Compound	Space group	System	Functional	Remark	Result	experimental value
Heusler-type trimanganese silicide	-	-1.2% uniaxial strain along [001]	AM05	-	density of states within about 0.2 eV of the Fermi level 1.085 states/eV per atom; mean Fermi velocity 1.753 10⁵ m/s; spin polarisation near the Fermi level 64.52 %; largest spin moment on one atom 2.011 μB; energy relative to the unstrained cell 1.011 meV/atom; uniaxial stress, positive in tension -2.360 GPa	unstrained Mn3Si (Heusler type, Fm-3m): ordered moment = 0.2 μB (for Mn, Mn II site, approximate)
CoNiZnSi	F-43m	-	DFT (LDA)	-	density of states within about 0.2 eV of the Fermi level 0.786 states/eV per atom; mean Fermi velocity 3.592 10⁵ m/s; largest spin moment on one atom 0.000 μB	-
Y6InBiO2	Fm-3m	+1% uniaxial strain along [110], other dimensions held	DFT (LDA)	-	density of states within about 0.2 eV of the Fermi level 0.862 states/eV per atom; energy relative to the unstrained cell 0.975 meV/atom; uniaxial stress, positive in tension 1.367 GPa	-
A15 trichromium silicide	-	-	SOGGA	-	density of states within about 0.2 eV of the Fermi level 0.662 states/eV per atom	-
InMo$_{3}$	Cmmm, orthorhombic	-	LAK	-	density of states within about 0.2 eV of the Fermi level 0.573 states/eV per atom; mean Fermi velocity 5.111 10⁵ m/s	-
Rh$_{5}$Nb	Cmmm, orthorhombic	-1.2% biaxial strain in the (001) plane	HISS	-	density of states within about 0.2 eV of the Fermi level 0.422 states/eV per atom; energy relative to the unstrained cell 6.387 meV/atom; mean in-plane stress, positive in tension -6.282 GPa	-
AlCuY$_{2}$	P4/mmm, tetragonal	-	optB88-vdW	-	density of states within about 0.2 eV of the Fermi level 0.716 states/eV per atom; mean Fermi velocity 3.280 10⁵ m/s	-
InPd$_{6}$Ta	P4/mmm, tetragonal	-	DFT (r2SCAN)	-	density of states within about 0.2 eV of the Fermi level 0.138 states/eV per atom	-
GaIn$_{2}$La$_{3}$	P$\bar{3}$m1, trigonal	+1.5% uniaxial strain along [11-20], other dimensions held	r2SCAN+D3(BJ)	-	density of states within about 0.2 eV of the Fermi level 0.489 states/eV per atom; energy relative to the unstrained cell 1.954 meV/atom; uniaxial stress, positive in tension 1.395 GPa	-
CuMoTi$_{2}$	P4/mmm, tetragonal	-	rev-vdW-DF2	-	density of states within about 0.2 eV of the Fermi level 0.977 states/eV per atom; mean Fermi velocity 3.156 10⁵ m/s	-
ZrCuSn	P63mc	+1% biaxial strain in the (0001) plane	DFT (LDA)	-	density of states within about 0.2 eV of the Fermi level 0.378 states/eV per atom	-
TiMoWC$_{3}$	P$\bar{6}$, hexagonal	-	r2SCAN+SOC	-	density of states within about 0.2 eV of the Fermi level 0.681 states/eV per atom	-
Sc3As2S	Immm	-1% biaxial strain in the (100) plane	hybrid DFT (HSE06)	doubtful: the average over energy may be far from the value at the Fermi level itself, and can even change the other way	density of states within about 0.2 eV of the Fermi level 0.224 states/eV per atom	-
Zr$_{2}$HfTi	P4/mmm, tetragonal	-	PBEsol+SOC	-	density of states within about 0.2 eV of the Fermi level 1.573 states/eV per atom; mean Fermi velocity 3.736 10⁵ m/s	-
Al$_{3}$Cu$_{2}$Ru	P$\bar{3}$m1, trigonal	-	rev-vdW-DF2	-	density of states within about 0.2 eV of the Fermi level 0.315 states/eV per atom	-
OsGa	Pm-3m	on the lattice of FeGa	MS-PBEl	-	density of states within about 0.2 eV of the Fermi level 0.611 states/eV per atom; mean Fermi velocity 7.202 10⁵ m/s	-
MoSiB$_{4}$	P6/mmm, hexagonal	-	DFT-PBEsol	-	density of states within about 0.2 eV of the Fermi level 0.477 states/eV per atom; shear modulus (Hill average) 104.9 GPa; Young's modulus (Hill average) 267.9 GPa; elastic constant C11 465.9 GPa; elastic constant C12 154.1 GPa; elastic constant C13 57.58 GPa	-
GeSnS$_{3}$Te	P3m1, trigonal	-1.5% biaxial strain in the (0001) plane, other dimensions held	rVV10	-	density of states within about 0.2 eV of the Fermi level 0.530 states/eV per atom; energy relative to the unstrained cell 3.731 meV/atom; mean in-plane stress, positive in tension -1.671 GPa	-
Ta4CoSi	I422	-1.6% uniaxial strain along [110]	r2SCAN+rVV10	-	density of states within about 0.2 eV of the Fermi level 0.827 states/eV per atom; energy relative to the unstrained cell 4.024 meV/atom; uniaxial stress, positive in tension -5.339 GPa	-
Bi$_{2}$Mn$_{2}$Ca	I4/mmm, tetragonal	at 0.5 GPa	optB86b-vdW	-	density of states within about 0.2 eV of the Fermi level 0.303 states/eV per atom; largest spin moment on one atom 3.558 μB	Bi2Mn2Ca (trigonal CaAl2Si2-type, P-3m1) at ambient pressure: ordered moment = 3.85 μB (for Mn, neutron diffraction)
PdPtAgGa	I4/mmm	+2% biaxial strain in the (001) plane	MS-B86bl	-	density of states within about 0.2 eV of the Fermi level 0.300 states/eV per atom	-
Cu$_{2}$AgPt	P4mm, tetragonal	on the lattice of NiAgCu2	HSE12s+SOC	-	density of states within about 0.2 eV of the Fermi level 0.243 states/eV per atom; mean Fermi velocity 10.72 10⁵ m/s	-
Zr2Ag3	P4/nmm	-1% biaxial strain in the (100) plane	DFT (LDA)	-	density of states within about 0.2 eV of the Fermi level 0.626 states/eV per atom	-
ZnNi$_{4}$Zr	F$\bar{4}$3m, cubic	-	HSE12+SOC	-	density of states within about 0.2 eV of the Fermi level 0.368 states/eV per atom	-